r2SCAN+rVV10 gives Au<sub>3</sub>VTe<sub>4</sub> (P-43m) a G of 15 GPa and a Young's modulus of 39 GPa.
DFT (r2SCAN) predicts that PdSbO<sub>4</sub> (P2<sub>1</sub>/c) has a G of 60 GPa and a Young's modulus of 163 GPa.
r2SCAN+U gives MgV<sub>2</sub>O<sub>4</sub> (I4<sub>1</sub>/a) a G of 71 GPa and a Young's modulus of 187 GPa.
r2SCAN+rVV10 gives Mg<sub>7</sub>Zn<sub>8</sub>AlOF<sub>31</sub> (Cmm2) a G of 46 GPa and a Young's modulus of 122 GPa.
DFT (r2SCAN) predicts that Ti3Al7 (C2/m) has a G of 84 GPa and a Young's modulus of 203 GPa.
DFT (r2SCAN) gives KBa<sub>3</sub>Sr<sub>4</sub>Ir<sub>4</sub>Ta<sub>4</sub>O<sub>24</sub> (P-43m) a G of 91 GPa and a Young's modulus of 237 GPa.
DFT (r2SCAN) gives Fe<sub>3</sub>GaB<sub>2</sub> (P6/mmm) a G of 49 GPa and a Young's modulus of 131 GPa.
DFT (r2SCAN) gives Li<sub>2</sub>Ni<sub>2</sub>Ga<sub>2</sub>Al (R-3m) a G of 66 GPa and a Young's modulus of 159 GPa.
DFT (r2SCAN) gives MnCo<sub>2</sub>B (Pnma) a G of 128 GPa and a Young's modulus of 321 GPa.
r2SCAN+D4 gives bismuthinite (Bi2S3) (Pnma) a G of 17 GPa and a Young's modulus of 45 GPa. Measurements on it find a Young's modulus of 41.5 GPa.
r2SCAN+U gives HfVO<sub>5</sub> (P2/c) a G of 28 GPa and a Young's modulus of 69 GPa.
DFT (r2SCAN) gives Zn<sub>9</sub>In(CN<sub>2</sub>)<sub>10</sub> (P1) a G of 21 GPa and a Young's modulus of 57 GPa.
r2SCAN+rVV10 predicts that ordered Cd<sub>0.5</sub>Zn<sub>0.5</sub>SnN<sub>2</sub> (Pc) has a G of 58 GPa and a Young's modulus of 154 GPa.
r2SCAN+rVV10 predicts that Tl2Te (P-3m1) has a G of 12 GPa and a Young's modulus of 31 GPa.
DFT (r2SCAN) predicts that Ce2AsO2 (P-3m1) has a G of 61 GPa and a Young's modulus of 154 GPa.
r2SCAN+rVV10 gives SrAu<sub>2</sub>F<sub>8</sub> (P2/c) a G of 13 GPa and a Young's modulus of 34 GPa.
DFT (r2SCAN) gives CrTi<sub>2</sub>N<sub>3</sub> (Immm) a G of 187 GPa and a Young's modulus of 458 GPa.
DFT (r2SCAN) gives Gd<sub>8</sub>Si<sub>4</sub>O<sub>19</sub> (P1) a G of 54 GPa and a Young's modulus of 141 GPa.
DFT (LDA) gives Sr<sub>5</sub>Mg<sub>24</sub>Si<sub>18</sub> (Cmmm) a G of 40 GPa and a Young's modulus of 98 GPa.
r2SCAN+U+rVV10 predicts that PdV<sub>2</sub>O<sub>6</sub> (P-1) has a G of 56 GPa and a Young's modulus of 145 GPa.
DFT (r2SCAN) predicts that MgPdTeO<sub>6</sub> (P4<sub>2</sub>nm) has a G of 90 GPa and a Young's modulus of 232 GPa.
DFT (r2SCAN) gives Zn<sub>4</sub>PtO<sub>5</sub> (P4<sub>2</sub>/mmc) a G of 36 GPa and a Young's modulus of 101 GPa.
DFT (r2SCAN) gives La<sub>4</sub>Cu<sub>4</sub>O<sub>4</sub>SeS<sub>3</sub> (P4mm) a G of 43 GPa and a Young's modulus of 110 GPa.
DFT (r2SCAN) gives Ni<sub>3</sub>Ge<sub>2</sub> (P6<sub>3</sub>/mcm) a G of 63 GPa and a Young's modulus of 168 GPa.
DFT (r2SCAN) gives LiMoPd<sub>3</sub> (I4mm) a G of 62 GPa and a Young's modulus of 158 GPa.
r2SCAN+rVV10 gives Ac<sub>2</sub>O<sub>2</sub>Te (I4/mmm) a G of 36 GPa and a Young's modulus of 91 GPa.
DFT (r2SCAN) predicts that Sc<sub>3</sub>Ga<sub>4</sub>TiO<sub>12</sub> (P-1) has a G of 69 GPa and a Young's modulus of 181 GPa.
DFT (r2SCAN) predicts that BiCu<sub>6</sub>O<sub>8</sub> (R-3) has a G of 35 GPa and a Young's modulus of 98 GPa.
DFT (r2SCAN) gives Pt<sub>2</sub>TiAl (P6<sub>3</sub>/mmc) a G of 66 GPa and a Young's modulus of 178 GPa.
DFT (r2SCAN) gives CaAuGa (Pnma) a G of 30 GPa and a Young's modulus of 79 GPa.
DFT (r2SCAN) predicts that Mo<sub>4</sub>TlB<sub>4</sub> (Immm) has a G of 111 GPa and a Young's modulus of 273 GPa.
DFT (r2SCAN) predicts that W<sub>8</sub>ReAl<sub>2</sub>Si<sub>6</sub> (I4mm) has a G of 176 GPa and a Young's modulus of 428 GPa.